We ran r2SCAN on Mn$_5$O$_8$ (R$\bar{3}$m, rhombohedral) and found that its length of lattice vector a is 5.792 Å and its unit-cell edge length c is 15.19 Å. We ran r2SCAN on H substituting for O in Sr2AlNbO6 (Fm-3m) (1 in 24) and found that its length of lattice vector a is 7.793 Å, its ⟨d⟩ from the doped site to its 2 NNs is 2.017 Å and its ΔV/V (per-atom volumes) is 0.217 %. We ran r2SCAN on Hg-site Ga in HgZn$_4$S$_4$Se (R3m, rhombohedral) (substitution level 1/4) and found that its length of lattice vector a is 3.891 Å, its unit-cell edge length c is 48.64 Å and its ΔV/V (per-atom volumes) is -0.496 %. When Mo-site Bi in Cr3Si-type Mo$_3$Al (substitution level 1/24) is calculated with r2SCAN, the length of lattice vector a is 4.983 Å, the ⟨d⟩ from the doped site to its 14 NNs is 2.962 Å and the ΔV/V (per-atom volumes) is 2.244 %. When Sn substituting for Ta in Ta2O5 (Cmmm) (1 in 8) is calculated with r2SCAN, the length of lattice vector a is 3.861 Å, the b is 13.11 Å, the unit-cell edge length c is 3.875 Å, the ⟨d⟩ from the doped site to its 6 NNs is 2.049 Å and the ΔV/V (per-atom volumes) is 1.087 %. We ran HSE06 on Ti-site Hf in potassium metatitanate (Cmcm, orthorhombic) (substitution level 1/6) and found that its length of lattice vector a is 10.16 Å, its b is 6.988 Å, its unit-cell edge length c is 5.516 Å, its ⟨d⟩ from the doped site to its 5 NNs is 2.021 Å and its ΔV/V (per-atom volumes) is 2.182 %. We ran r2SCAN on As-site Pb in BaRu$_2$AsP (I4mm, tetragonal) (substitution level 1/5) and found that its length of lattice vector a is 4.118 Å, its unit-cell edge length c is 12.43 Å, its ⟨d⟩ from the doped site to its 4 NNs is 2.675 Å and its ΔV/V (per-atom volumes) is 1.884 %. We ran PBEsol on La-site Ba in LaCoH$_6$ (R$\bar{3}$m, rhombohedral) (substitution level 1/4) and found that its length of lattice vector a is 4.591 Å, its unit-cell edge length c is 11.06 Å, its ⟨d⟩ from the doped site to its 12 NNs is 2.587 Å and its ΔV/V (per-atom volumes) is 4.748 %. We ran r2SCAN on Mn substituting for Ni in Ti3NiGe2Si2 (Pm) (1 in 4) and found that its length of lattice vector a is 4.939 Å, its b is 3.670 Å, its unit-cell edge length c is 6.910 Å, its ⟨d⟩ from the doped site to its 6 NNs is 2.567 Å and its ΔV/V (per-atom volumes) is -0.098 %. We ran r2SCAN on MgCd$_2$ZnS$_4$ (R3m, rhombohedral) and found that its length of lattice vector a is 4.022 Å and its unit-cell edge length c is 39.77 Å. We ran r2SCAN on Fe-site Pt in FeNi$_6$Ge (P4/mmm, tetragonal) (substitution level 1/4) and found that its length of lattice vector a is 3.550 Å, its unit-cell edge length c is 7.053 Å, its ⟨d⟩ from the doped site to its 12 NNs is 2.539 Å and its ΔV/V (per-atom volumes) is 1.214 %. When Ga-site Al (5-fold site) in LaAu$_4$Ga$_3$ (P4/mmm, tetragonal) (substitution level 1/12) is calculated with r2SCAN, the length of lattice vector a is 4.497 Å, the unit-cell edge length c is 7.968 Å, the ⟨d⟩ from the doped site to its 5 NNs is 2.538 Å and the ΔV/V (per-atom volumes) is 0.042 %. We ran PBEsol on Li$_2$PbGeS$_3$Se (Cm, monoclinic) and found that its length of lattice vector a is 7.775 Å, its b is 9.182 Å, its unit-cell edge length c is 6.059 Å, its crystallographic density D$_x$ is 4.641 g cm⁻³, its average nearest-neighbor distance is 2.380 Å and its interaxial angle β in the conventional cell is 129.1 degrees. When Au-site Pt (site 1 of 3) in Sr$_2$Au$_4$ZnAl$_3$ (C222, orthorhombic) (substitution level 1/12) is calculated with r2SCAN, the length of lattice vector a is 6.405 Å, the b is 6.472 Å, the unit-cell edge length c is 10.21 Å, the ⟨d⟩ from the doped site to its 4 NNs is 2.509 Å and the ΔV/V (per-atom volumes) is -0.695 %. We ran r2SCAN on F-site O in Fr$_2$NaTlF$_6$ (Fm$\bar{3}$m, cubic) (4.17% O doping) and found that its length of lattice vector a is 9.111 Å, its ⟨d⟩ from the doped site to its 2 NNs is 2.317 Å and its ΔV/V (per-atom volumes) is 0.211 %. We ran PBEsol on La-site Gd in LaO$_2$ (Immm, orthorhombic) (substitution level 1/10) and found that its length of lattice vector a is 3.687 Å, its b is 4.370 Å, its unit-cell edge length c is 11.83 Å, its ⟨d⟩ from the doped site to its 8 NNs is 2.431 Å and its ΔV/V (per-atom volumes) is -1.349 %. We ran r²SCAN+D3(BJ) on Se-site I (next to 6 Bi) in Bi$_5$SbSe$_2$Te$_7$ (P1, triclinic) (substitution level 1/4) and found that its length of lattice vector a is 4.327 Å, its b is 11.68 Å, its unit-cell edge length c is 11.44 Å, its ⟨d⟩ from the doped site to its 6 NNs is 3.341 Å and its ΔV/V (per-atom volumes) is 1.931 %. We ran r2SCAN on Ga$_4$Al$_2$AsSb$_5$ (P1, triclinic) and found that its length of lattice vector a is 6.067 Å, its b is 7.428 Å and its unit-cell edge length c is 8.578 Å. When Ag$_2$TeS$_2$Se (Cmc2$_1$, orthorhombic) is calculated with HSE06, the length of lattice vector a is 11.50 Å, the b is 8.711 Å, the unit-cell edge length c is 6.597 Å, the crystallographic density D$_x$ is 4.891 g cm⁻³, the average nearest-neighbor distance is 2.466 Å and the shortest interatomic distance is 2.375 Å. When Ba$_2$SrGa (P4/mmm, tetragonal) is calculated with r2SCAN, the length of lattice vector a is 4.183 Å, the unit-cell edge length c is 10.79 Å, the crystallographic density D$_x$ is 3.801 g cm⁻³, the average nearest-neighbor distance is 3.672 Å and the shortest interatomic distance is 3.501 Å. When La2AuCu4Si3 (C222) is calculated with PBEsol, the length of lattice vector a is 5.883 Å, the b is 5.908 Å and the unit-cell edge length c is 9.884 Å. We ran r2SCAN on Hf$_2$Ni$_2$AlSb (I$\bar{4}$2d, tetragonal) and found that its length of lattice vector a is 5.984 Å, its unit-cell edge length c is 11.97 Å, its crystallographic density D$_x$ is 9.657 g cm⁻³, its average nearest-neighbor distance is 2.554 Å and its shortest interatomic distance is 2.536 Å. When Ge substituting for In (site 2 of 2) in YScIn2N4 (C2/m) (12.5% Ge) is calculated with r2SCAN, the length of lattice vector a is 21.52 Å, the b is 3.299 Å, the unit-cell edge length c is 5.747 Å, the ⟨d⟩ from the doped site to its 6 NNs is 2.205 Å and the ΔV/V (per-atom volumes) is -1.173 %. When AgCu$_3$ (R$\bar{3}$m, rhombohedral) is calculated with r2SCAN, the length of lattice vector a is 2.670 Å, the unit-cell edge length c is 50.85 Å, the crystallographic density D$_x$ is 9.472 g cm⁻³, the average nearest-neighbor distance is 2.546 Å and the shortest interatomic distance is 2.504 Å. When BaNi$_4$Au$_8$ (I4/mmm, tetragonal) is calculated with r2SCAN, the length of lattice vector a is 9.138 Å and the unit-cell edge length c is 5.271 Å. We ran r2SCAN on SrMg$_4$Pd$_2$ (P4$_2$/mnm, tetragonal) and found that its length of lattice vector a is 8.330 Å and its unit-cell edge length c is 4.415 Å. We ran r2SCAN on Al-site Hg in Ca$_2$Ni$_3$AlSi$_4$ (P$\bar{4}$m2, tetragonal) (substitution level 1/4) and found that its length of lattice vector a is 3.974 Å, its unit-cell edge length c is 9.960 Å, its ⟨d⟩ from the doped site to its 8 NNs is 2.714 Å and its ΔV/V (per-atom volumes) is 0.960 %. When Pt substituting for In in delafossite AgInO2 (R-3m) (1 in 7) is calculated with r2SCAN, the length of lattice vector a is 3.274 Å, the unit-cell edge length c is 19.09 Å, the ⟨d⟩ from the doped site to its 6 NNs is 2.041 Å and the ΔV/V (per-atom volumes) is -0.297 %. We ran r2SCAN on Sr$_4$NiO$_6$ (R$\bar{3}$c, rhombohedral) and found that its length of lattice vector a is 9.573 Å and its unit-cell edge length c is 11.82 Å. Experimentally, CaPdSn2 (Cmcm) has a = 4.427, b = 11.138, c = 7.456 Å (X-ray diffraction, on the paper's own axes). When CaPdSn$_2$ (Cmcm, orthorhombic) is calculated with r2SCAN, the length of lattice vector a is 4.446 Å, the b is 11.19 Å, the unit-cell edge length c is 7.484 Å, the crystallographic density D$_x$ is 6.847 g cm⁻³, the average nearest-neighbor distance is 2.853 Å and the average distance from Sn to its 12 nearest neighbors is 3.219 Å. When Si-site Sb (next to 1 Ge and 3 Si) in Si$_2$GeSn (P2/m, monoclinic) (substitution level 1/16) is calculated with r2SCAN, the length of lattice vector a is 7.159 Å, the b is 4.128 Å, the unit-cell edge length c is 7.110 Å, the ⟨d⟩ from the doped site to its 4 NNs is 2.704 Å and the ΔV/V (per-atom volumes) is 2.445 %. When Cd-site Ga (site 1 of 2) in Mg$_2$Cd$_2$ZnS$_5$ (Cm, monoclinic) (16.7% Ga doping) is calculated with r2SCAN, the length of lattice vector a is 13.31 Å, the b is 4.009 Å, the unit-cell edge length c is 9.882 Å, the ⟨d⟩ from the doped site to its 4 NNs is 2.447 Å and the ΔV/V (per-atom volumes) is -0.196 %.